Calculated properties

Within r2SCAN, Ta2CoAl3 (space group R-3m) (at 7.5 GPa) is found to have a unit-cell edge length a of 4.996 Å, a c of 11.65 Å, a density of 9.923 g cm⁻³, a mean NN distance of 2.561 Å, a shortest Ta–neighbor distance in the first coordination shell of 2.845 Å and a longest Ta bond length in the first coordination shell of 3.060 Å.
rhombohedral Cd₆HgSe₃Te₄ (space group R3m, No. 160) was studied in HSE06, where its unit-cell edge length a equals 4.517 Å, its c equals 77.40 Å, its density equals 5.909 g cm⁻³ and its mean NN distance equals 2.735 Å.
Within r2SCAN, orthorhombic MoRu₂Si₃Zr₃ (space group Amm2, No. 38) is found to have a unit-cell edge length a of 3.500 Å, a unit-cell edge length b of 11.88 Å, a c of 6.965 Å, a density of 7.524 g cm⁻³ and a mean NN distance of 2.580 Å.
Within HSE06, orthorhombic AsCoS (space group Pca2₁, No. 29) is found to have a unit-cell edge length a of 5.545 Å, a unit-cell edge length b of 5.552 Å, a c of 5.540 Å, a density of 6.462 g cm⁻³, a mean NN distance of 2.271 Å and an As–neighbour distance averaged over the 4 closest atoms of 2.328 Å. In the lab, it shows a = 5.6 Å (cobaltite, on the paper's own axes) and a density of 6.33 g/cm³ (cobaltite, natural mineral).
Within r2SCAN, monoclinic Ag₂AsBiO₆ (space group C2, No. 5) (+1.2% strain applied along the [100] axis) is found to have a unit-cell edge length a of 5.444 Å, a unit-cell edge length b of 9.100 Å, a c of 6.195 Å, a density of 7.189 g cm⁻³, a mean NN distance of 1.974 Å and a shortest Bi–neighbor distance in the first coordination shell of 2.112 Å.
monoclinic C₃GaNSi₃ (space group Pm, No. 6) was studied in r2SCAN, where its unit-cell edge length a equals 5.073 Å, its unit-cell edge length b equals 3.093 Å, its c equals 5.366 Å, its density equals 4.025 g cm⁻³, its mean NN distance equals 1.860 Å and its angle β between the conventional lattice vectors a and c equals 90.25 deg.
ZnHfSb (space group P4/nmm) was studied in r2SCAN, where its unit-cell edge length a equals 4.303 Å, its c equals 6.817 Å, its density equals 9.619 g cm⁻³ and its mean NN distance equals 2.787 Å.
rhombohedral Mg₆O₇Zn (space group R-3m, No. 166) was studied in r2SCAN, where its unit-cell edge length a equals 2.975 Å, its c equals 50.99 Å, its density equals 4.118 g cm⁻³ and its mean NN distance equals 2.099 Å.
HgBiSbF8 (space group Cm) was studied in r2SCAN (remark: doubtful: two programs disagree under PBEsol), where its unit-cell edge length a equals 10.56 Å.
Within PBEsol, hexagonal NiPRh (space group P-62m, No. 189) is found to have a unit-cell edge length a of 5.900 Å, a c of 3.480 Å, a density of 9.144 g cm⁻³ and a mean NN distance of 2.263 Å.
zinc-blende GaN (space group F-43m, No. 216) (at p = 3 GPa) was studied in r2SCAN, where its unit-cell edge length a equals 4.484 Å, its density equals 6.168 g cm⁻³, its mean NN distance equals 1.942 Å, its shortest N–neighbor distance in the first coordination shell equals 1.942 Å, its longest N bond length in the first coordination shell equals 1.942 Å and its ΔV/V_0 equals -1.474 %. When GaN (F-43m) at ambient pressure is measured, a = 4.49 Å. When GaN (zincblende, F-43m) at ambient pressure is measured, the density is 6.095 g/cm³.
tetragonal Ca₂NNiPt (space group P4/mmm, No. 123) was studied in r2SCAN, where its unit-cell edge length a equals 4.964 Å, its c equals 3.508 Å, its density equals 6.684 g cm⁻³, its mean NN distance equals 2.302 Å and its Ni–neighbour distance averaged over the 2 closest atoms equals 1.754 Å.
monoclinic AsGaNa (space group C2/m, No. 12) (at p = 3 GPa) was studied in HSE06, where its unit-cell edge length a equals 9.634 Å, its unit-cell edge length b equals 3.924 Å, its c equals 7.031 Å, its density equals 4.257 g cm⁻³, its mean NN distance equals 2.612 Å and its shortest Na–neighbor distance in the first coordination shell equals 2.859 Å.
Within r²SCAN+D3(BJ), 1T-Se₂V (+1% strain applied along the [0001] axis) is found to have a unit-cell edge length a of 3.398 Å, a c of 6.141 Å, a density of 5.650 g cm⁻³, a mean NN distance of 2.490 Å, a shortest V–neighbor distance in the first coordination shell of 2.490 Å and a longest V bond length in the first coordination shell of 2.490 Å. Measurements on unstrained Se2V (P-3m1) find a = 3.352 Å.
Within HSE06, MgLa2TiO6 (space group C2/m) is found to have a unit-cell edge length a of 9.607 Å, a unit-cell edge length b of 5.522 Å, a c of 5.575 Å, a density of 6.137 g cm⁻³, a mean NN distance of 2.042 Å and an angle β between the conventional lattice vectors a and c of 125.3 deg.
Within HSE06+D3, monoclinic BrSeV (space group P2₁/m, No. 11) (at p = 6 GPa) is found to have a unit-cell edge length a of 5.724 Å, a unit-cell edge length b of 3.542 Å, a c of 5.966 Å, a density of 5.760 g cm⁻³, a mean NN distance of 2.445 Å and a shortest Se–neighbor distance in the first coordination shell of 2.373 Å.